Calculated properties

[HSE06] fourfold vacancy beside Nb and Mg in polar HfO2 at Δμ(O) = −4 eV: depth of the first electron = 2.63 eV, relaxation energy of the first electron = 1.04 eV, correlation energy U = 0.609 eV
[r²SCAN+rVV10] BiGaS3(010) slab (Ama2): semilocal electron affinity = 4.54 eV, semilocal ionisation energy = 6.49 eV
[VASP (PBEsol with hybrid band edges)] lithium-doped ZnO with a dopant concentration of 10^18 cm⁻³, annealed at 1000 °C after growth at 1300 °C, an anion share of 1 and a hydrogen partial pressure of 10^0 bar (remark: hydrogen from H2 or its compound with the anion, whichever gives it the lower chemical potential): acceptor level = 0.400 eV
[r²SCAN+U] Ba2CoNiO6 (C2/m): density = 6.10 g/cm³, energy above competing phases = 1 meV/atom
[PBE0] Cl6Mg2NaTl (P-31m): band gap by PBE0 = 6.43 eV
[VASP (PBEsol with hybrid band edges)] silicon containing 10^19.1 boron atoms per cm³, grown in a 10^−2.5 bar hydrogen atmosphere at 700 °C and then heat-treated at 400 °C (remark: an upper limit): log10 of the compensating charge per cm³ = 12
[r2SCAN] FSY (P-3m1): volume = 19.5 Å³ per atom [experimental value: FSY (P63/mmc): volume 19.75 Å³/atom (diffraction)]
[PET-MAD] Nb3NiSi3 (Immm), temperature: 1600: difference between the largest and the smallest expansion along the cell's axes, from 300 K to 1600 K, in dynamics under a universal potential = 4.9 10⁻⁶/K
[r2SCAN] MgTl (R-3m), no spin: volume = 25.2 Å³ per atom [experimental value: MgTl (Pm-3m): volume 23.88 Å³/atom (diffraction)]
[r2SCAN] GaHf2Sb3(001) slab (P-4m2): surface energy = 0.83 J/m²
[r²SCAN+rVV10] orthorhombic antiperovskite Ca3NP(010) slab (remark: may be polar): surface energy = 1.28 J/m²
[r2SCAN] B2CoIr2Lu(110) slab (Cmmm), non-spin-polarized: surface energy = 2.34 J/m²
[r²SCAN+rVV10] LuBiO4 (R-3m), no spin: density = 10.26 g/cm³, cohesive energy = 5.27 eV/atom
[HSE06] HfS3Zn (Pnma): calculated least direct gap = 2.66 eV
[r2SCAN] double perovskite Ba2LuO6Ta (remark: without LO-TO splitting): top optical phonon = 825 cm⁻¹
[r²SCAN+rVV10] Cd4P2Cl3 (Pa-3): density = 4.61 g/cm³, energy above competing phases = 0 meV/atom, cohesive energy = 2.62 eV/atom
[r2SCAN] PtRuSb4Th2 (P-4m2) (remark: the magnetic order is undecided): net moment = 0.18 μB per atom
[HSE (33% exact exchange) defect energies in mass action] ZnTe (dopant: As, doping density: 10^17.9/cm³, growth: 1000 °C at anion share 0.28) (remark: in holes, at the solubility limit): log10 of the doping limit per cm³ = 19.69
[PET-OMat corrected by r²SCAN+rVV10, by classical dynamics] Cl6DyNa3 (P21/c): activation energy of Na's diffusion with 2% of its sites empty, in dynamics under a potential corrected by DFT = 0.47 eV, log10 of Na's tracer diffusion coefficient (or its upper limit) at 600 K with 2% of its sites empty, in dynamics under a potential corrected by DFT = -6.91 cm²/s, log ionic conductivity of Na (or its upper limit) at 600 K with 2% of its sites empty = -2.33 log₁₀ of S/cm
[our DFT code (r²SCAN)] MoS2 (dopant: Nb, doping density: 10^19.5/cm³, growth: 1100 °C at anion share 1) (remark: in holes, at the solubility limit): log10 of the doping limit per cm³ = 20.71
[r²SCAN+rVV10] PdTe4Zr (P2/m): energy of formation = -0.58 eV per atom
[r²SCAN+D4] SiTeY (P4/nmm): density = 5.53 g/cm³, states at Fermi level = 0.486 per eV per atom
[our DFT code (r²SCAN)] gallium-doped GeO2 with a dopant concentration of 10^15 cm⁻³, annealed at 1100 °C after growth at 1100 °C, an anion share of 1 and a hydrogen partial pressure of 10^0 bar (remark: hydrogen from H2 or its compound with the anion, whichever gives it the lower chemical potential): Fermi level at 300 K = 0.275 eV, supersaturation = -2.46 eV
[r2SCAN] Ac6O10 (P-1): net moment = 0.00 μB per atom
[r2SCAN] IrPt2B2 (P63/mmc): net moment = 0.00 μB per atom
[r²SCAN+rVV10] orthorhombic GeS(100) slab: semilocal electron affinity = 3.67 eV, semilocal ionisation energy = 4.96 eV [experimental value: GeS (Pnma): electron affinity 4.11 eV (photoemission ionisation energy minus band gap); GeS (orthorhombic layered, Pnma): ionisation energy 5.74 eV (XPS)]
[PBE] Ag2Ge2Sr(112) slab (I4/mmm): work function = 3.97 eV
[r2SCAN] HfO4Rb4 (P-421c): net moment = 0.00 μB per atom
[r²SCAN+rVV10 with independent particles and HSE06's gap, at long wavelengths] AsB2P (I-42d), gap: HSE06, wavelength: 589, thickness: 500: long-wave refractive index by independent particles = 2.93, long-wave birefringence by independent particles = 0.009
[r²SCAN+rVV10] Br3GeRb (Pc): density = 3.89 g/cm³, cohesive energy = 3.05 eV/atom
[r²SCAN+rVV10] Al2Cu2S3Se (Pm): energy of formation = -0.90 eV per atom
[r2SCAN] MgO12Re2Sr4 (R-3m): volume = 12.5 Å³ per atom